cubic LiGa2 (Fm-3m, No. 225), in the AuGa2 lattice by PET-OMAD-S (machine-learned potential) (remark: without LO-TO splitting) => highest Γ-point phonon frequency 357 cm⁻¹
Hg4SSeTe2 (P-42m) by PET-OMat-S (machine-learned potential) (remark: without LO-TO splitting) => highest Γ-point phonon frequency 202 cm⁻¹
cubic RbAu (Pm-3m, No. 221) by r2SCAN meta-GGA (remark: without LO-TO splitting) => highest Γ-point phonon frequency 71 cm⁻¹
rhombohedral Hg2SeTe (R3m, No. 160) by SevenNet-l3i5 (machine-learned potential) (remark: without LO-TO splitting) => highest Γ-point phonon frequency 150 cm⁻¹
AgBP2S6, 2D form, strained -0.75% along both in-plane axes by DFT (PBE) (remark: without LO-TO splitting) => highest Γ-point phonon frequency 671 cm⁻¹
tetragonal In2O2Te (I4/mmm, No. 139) by MACE-MPA-0 (machine-learned potential) (remark: without LO-TO splitting) => highest Γ-point phonon frequency 505 cm⁻¹
rhombohedral Sb4Ga3P5As2 (R3m, No. 160) by PET-OMAD-S (machine-learned potential) (remark: without LO-TO splitting) => highest Γ-point phonon frequency 349 cm⁻¹
Sn2HfZrO6 (Fm-3m) by DFT (PBEsol) (remark: without LO-TO splitting) => highest Γ-point phonon frequency 858 cm⁻¹
CaZnO2 (R-3m) by MACE-MPA-0 (machine-learned potential) (remark: without LO-TO splitting) => highest Γ-point phonon frequency 466 cm⁻¹
tetragonal Cd5S2Se2Te (I-4m2, No. 119) by Stillinger-Weber (force field) (remark: without LO-TO splitting) => highest Γ-point phonon frequency 372 cm⁻¹
Pb2ZrTiO6 (Fm-3m) by MACE-MPA-0 (machine-learned potential) (remark: without LO-TO splitting) => highest Γ-point phonon frequency 780 cm⁻¹
rhombohedral ZnSiN2 (R3m, No. 160), -1.2% biaxial strain parallel to (0001) by PET-OMat-S+D3(BJ) (machine-learned potential) (remark: without LO-TO splitting) => highest Γ-point phonon frequency 1023 cm⁻¹
orthorhombic KAlZr2O6 (Amm2, No. 38) by SevenNet-0 (machine-learned potential) (remark: without LO-TO splitting) => highest Γ-point phonon frequency 830 cm⁻¹
cubic Cd2Bi2O7 (Fd-3m, No. 227) by MACE-MPA-0 (machine-learned potential) (remark: without LO-TO splitting) => highest Γ-point phonon frequency 664 cm⁻¹
3R-MoS2 (R3m), at 6 GPa by GFN1-xTB (tight binding) (remark: without LO-TO splitting) => highest Γ-point phonon frequency 423 cm⁻¹ [experiment: MoS2 (P63/mmc) at ambient pressure: highest zone-centre phonon 470 cm⁻¹ (300 K, infrared reflectivity)]
MgGeN2 (P3m1), +1% biaxial strain in the (0001) plane by DFT (PBEsol) (remark: without LO-TO splitting) => highest Γ-point phonon frequency 806 cm⁻¹